First-principles data

Sb7Te in R3m; r2SCAN+D4; theoretical E_g 0.0 eV
SnBe2Ge2As2Te in P-4m2, neutral germanium vacancy, in the germanium-rich limit; r2SCAN+rVV10; energy of formation 0.4 eV
Ta16CsTe3Se5 in Cm; r2SCAN+rVV10; density 10.42 g/cm^3; energy above the convex hull of competing phases 47 meV per atom; cohesive energy of the solid 6.59 eV atom⁻¹; density of states at the Fermi level 0.63 per eV per atom
SnPt2Ge2 in P63/mmc; DFT-r2SCAN; density 11.48 g/cm^3; energy above the convex hull of competing phases -5 meV per atom; cohesive energy of the solid 4.93 eV atom⁻¹; density of states at the Fermi level 0.29 per eV per atom
TaLaO4 in I41/amd; DFT-r2SCAN; mean atomic volume 17 Å³/atom [expt.: TaLaO4 (Cmc21): volume = 13.63 Å³/atom (diffraction)]
Pt7Ni2 in P-31m; DFT-r2SCAN; largest site-resolved magnetic moment 1.25 μB; magnetic polarization J 0.00 T; spin polarization ratio at the Fermi energy (absolute value) 0.00 %; energy advantage of parallel spin alignment over the best alternative arrangement -21 meV per magnetic atom
InTlCl2 in Amm2; DFT-HSE06; theoretical smallest direct gap 2.17 eV
Ta3Cu6La3Ba6O25 in Cmmm, neutral oxygen vacancy, in the oxygen-rich limit; r2SCAN+U; energy of formation -0.3 eV
pyrite-type RuS2; rev-vdW-DF2; magnetization M 0.0 Bohr magnetons per atom
CuAgBaGeS4 in I-4; DFT-HSE06; theoretical smallest direct gap 2.20 eV; theoretical SOC-corrected band gap 1.95 eV
Be2Li2O3 in Cmc21; DFT-HSE06; theoretical E_g 8.1 eV
FeSb8B7F64 in Cm; r2SCAN+rVV10 (remark: the magnetic order is undecided); largest site-resolved magnetic moment 3.72 μB; magnetic polarization J 0.06 T; energy advantage of parallel spin alignment over the best alternative arrangement 0.0 meV per magnetic atom
AgBe2AlS4 in I-4; DFT-r2SCAN; theoretical E_g 3.2 eV
(10-1) HfSc2O5 surface in C2/c; DFT-r2SCAN (remark: may be polar); specific surface energy 2.0 J/m2
Ru2PtPdTe8 in P-1; r2SCAN+rVV10; B_0 104 GPa
Ga2Cu2Li4Cs4Se5S3 in C2, neutral gallium vacancy, in the gallium-rich limit; DFT-r2SCAN; energy of formation 2.6 eV
ZnCu2Ir in P4/nmm; DFT-r2SCAN; density 12.58 g/cm^3; energy above the convex hull of competing phases 57 meV per atom; cohesive energy of the solid 4.15 eV atom⁻¹; density of states at the Fermi level 0.53 per eV per atom
La2NdCuAl2O9 in P2/c; DFT-r2SCAN; formation energy -3.1 eV atom⁻¹
(001) Ag9Mg5 surface in Pmma; DFT-r2SCAN; vacuum work function 4.2 eV
GaPbF7 in P21; DFT-HSE06; theoretical smallest direct gap 3.51 eV
NbRbO3 in Pm-3m; DFT-r2SCAN; mean atomic volume 13 Å³/atom [expt.: NbRbO3 (P-1): volume = 17.24 Å³/atom (diffraction)]
W10Ge10Si9 in C2/m; DFT-r2SCAN; elastic shear modulus 142 GPa; elastic modulus (E) 343 GPa
Ba3Fe3N5 in P-1; DFT-r2SCAN; elastic shear modulus 34 GPa; elastic modulus (E) 88 GPa
SnGe6Si in I-42m; DFT-HSE06; mean atomic volume 24 Å³/atom
bixbyite In2O3 in Ia-3; r2SCAN+rVV10; density 7.10 g/cm^3; cohesive energy of the solid 4.68 eV atom⁻¹ [expt.: density = 7040 kg/m³ (cubic), cohesive energy = 2152 kJ/mol (cubic, atomization energy at 0 K)]
FeHS2O8 in P1; r2SCAN+U+rVV10; largest site-resolved magnetic moment 4.04 μB; magnetic polarization J 0.00 T; energy advantage of parallel spin alignment over the best alternative arrangement -5.1 meV per magnetic atom
Mg3K2Cs2F10 in Cmce; r2SCAN+rVV10; mean atomic volume 16 Å³/atom
GaSc3O6 in Ia-3, neutral oxygen vacancy, in the oxygen-rich limit; DFT-r2SCAN; energy of formation 5.9 eV
PdRuV2 in P4/nmm; DFT-r2SCAN (remark: metallic, and in good metals electrons carry most of the heat); Debye sound velocity 3.26 km/s; fastest elastic wave speed in any crystal direction 6.17 km/s; minimum sound velocity over all directions 2.19 km/s; polycrystalline acoustic impedance 53.4 MRayl; Cahill's glass limit of the phonon thermal conductivity at 300 K 0.98 W/m-K
Li4GaAl3O8 in R-3m, neutral Ga vacancy, Ga-rich; DFT-r2SCAN; energy of formation 9.2 eV
ZnIn2Te4 in I-4; r2SCAN+rVV10; mean atomic volume 33 Å³/atom
LiBTeO5 in P-1, neutral O vacancy, O-rich; DFT-r2SCAN; energy of formation 2.0 eV